* MgGeO3 ilmenite: B3LYP theoretical largest eigenvalue gap in the neighborhood of the Fermi level 6.011 eV, theoretical electronic gap between occupied and empty levels 6.011 eV [expt.: MgGeO3 (Pbca): optical gap 5.68 eV (polycrystal, 295 K, diffuse reflectance)]
* triclinic W2S3Se (space group P1, #1): r²SCAN+D3(BJ) theoretical largest eigenvalue gap in the neighborhood of the Fermi level 1.133 eV, theoretical electronic gap between occupied and empty levels 1.133 eV
* wurtzite ZnSe (space group P63mc): HSE06 hybrid DFT theoretical largest eigenvalue gap in the neighborhood of the Fermi level 2.462 eV, theoretical electronic gap between occupied and empty levels 2.462 eV [expt.: band gap 2.8 eV (wurtzite, 300 K, direct)]
* orthorhombic MgCd4Zn2Te7 (space group Imm2, #44): DFT (PBEsol) theoretical largest eigenvalue gap in the neighborhood of the Fermi level 0.915 eV, theoretical electronic gap between occupied and empty levels 0.915 eV
* ilmenite CdSnO3: r²SCAN+rVV10 theoretical largest eigenvalue gap in the neighborhood of the Fermi level 1.706 eV, theoretical electronic gap between occupied and empty levels 1.706 eV [expt.: band gap 3.07 eV (ilmenite)]
* reidite (ZrSiO4), B_Si center, 1 out of 10: r2SCAN meta-GGA theoretical largest eigenvalue gap in the neighborhood of the Fermi level 4.354 eV, theoretical electronic gap between occupied and empty levels 0.000 eV [expt.: undoped ZrSiO4 (body-centred tetragonal, I41/amd): band gap 6.5 eV (approximate experimental value)]
* Ca3Lu4O9 (space group R3), S substituting for O (site 3 of 3), 3.7% S: DFT (PBEsol) theoretical largest eigenvalue gap in the neighborhood of the Fermi level 3.294 eV, theoretical electronic gap between occupied and empty levels 3.294 eV
* tetragonal B2PAs (space group I-42d, #122): HSE06 hybrid DFT theoretical largest eigenvalue gap in the neighborhood of the Fermi level 1.867 eV, theoretical electronic gap between occupied and empty levels 1.867 eV
* Ca6Ge2O (space group P21/c): HSE06 hybrid DFT theoretical largest eigenvalue gap in the neighborhood of the Fermi level 0.869 eV, theoretical electronic gap between occupied and empty levels 0.869 eV
* orthorhombic CaH2F4 (space group Fddd, #70), neutral V_F center, cell size N_atoms = 28: r²SCAN+D4 theoretical largest eigenvalue gap in the neighborhood of the Fermi level 3.462 eV, theoretical electronic gap between occupied and empty levels 3.462 eV
* trigonal Ga3BN3P (space group P3m1, #156): HSE06 hybrid DFT theoretical largest eigenvalue gap in the neighborhood of the Fermi level 1.376 eV, theoretical electronic gap between occupied and empty levels 1.376 eV
* cubic KVCl6 (space group F-43m, #216): HSE06 hybrid DFT theoretical largest eigenvalue gap in the neighborhood of the Fermi level 1.839 eV, theoretical electronic gap between occupied and empty levels 1.839 eV
* monoclinic MgZn5SSe5 (space group Cm, #8), Ga_Zn center (site 1 of 5), 1 out of 15: HSE06 hybrid DFT theoretical largest eigenvalue gap in the neighborhood of the Fermi level 2.174 eV, theoretical electronic gap between occupied and empty levels 0.000 eV
* rhombohedral Cd6HgS5Se2 (space group R3m, #160): revPBE0 theoretical largest eigenvalue gap in the neighborhood of the Fermi level 1.815 eV, theoretical electronic gap between occupied and empty levels 1.815 eV
* trigonal BaOsTeO6 (space group P312, #149): HSE06 hybrid DFT (remark: doubtful) theoretical largest eigenvalue gap in the neighborhood of the Fermi level 1.449 eV
* InSnVBr6 (space group P312): DFT (PBEsol) theoretical largest eigenvalue gap in the neighborhood of the Fermi level 0.900 eV, theoretical electronic gap between occupied and empty levels 0.000 eV
* monoclinic Ag2CrGaO4 (space group C2/m, #12), neutral V_Ag center, cell size N_atoms = 32: GAM theoretical largest eigenvalue gap in the neighborhood of the Fermi level 1.225 eV, theoretical electronic gap between occupied and empty levels 0.000 eV
* rhombohedral GaAl6As6Sb (space group R3m, #160), neutral Ga_As center (site 6 of 6), cell size N_atoms = 42: r2SCAN meta-GGA (remark: doubtful: the moment doesn't fit the electron count, so bands are partly filled on this k-mesh) theoretical largest eigenvalue gap in the neighborhood of the Fermi level 0.245 eV, theoretical electronic gap between occupied and empty levels 0.000 eV
* orthorhombic CdP2, Sn_P center (site 2 of 2), 1 out of 16: DFT-LDA theoretical largest eigenvalue gap in the neighborhood of the Fermi level 0.765 eV, theoretical electronic gap between occupied and empty levels 0.000 eV [expt.: undoped CdP2 (P43212): band gap 2.02 eV (single crystal, 293 K)]
* monoclinic Ga5AlAs2Sb4 (space group Cm, #8), neutral Sb_As center (next to 2 Al and 2 Ga), cell size N_atoms = 36: HSE06 hybrid DFT theoretical largest eigenvalue gap in the neighborhood of the Fermi level 0.569 eV, theoretical electronic gap between occupied and empty levels 0.569 eV
* cubic Al4Sb3P (space group P-43m, #215): evGW0@r²SCAN theoretical largest eigenvalue gap in the neighborhood of the Fermi level 1.272 eV, theoretical electronic gap between occupied and empty levels 1.272 eV
* trigonal Fr2LiAlF6 (space group P-3m1, #164): HLE17 theoretical largest eigenvalue gap in the neighborhood of the Fermi level 8.451 eV, theoretical electronic gap between occupied and empty levels 8.451 eV
* tetragonal ScGeNbO6 (space group P42nm, #102), neutral V_O center (site 3 of 3), cell size N_atoms = 36: DD-RSH-CAM theoretical largest eigenvalue gap in the neighborhood of the Fermi level 3.641 eV, theoretical electronic gap between occupied and empty levels 3.641 eV
* rhombohedral Ti2Pt2GeSi (space group R3m, #160), Hf_Ti center (site 1 of 4), doped with 8.33% hafnium: SCAN+rVV10 theoretical largest eigenvalue gap in the neighborhood of the Fermi level 1.191 eV, theoretical electronic gap between occupied and empty levels 1.191 eV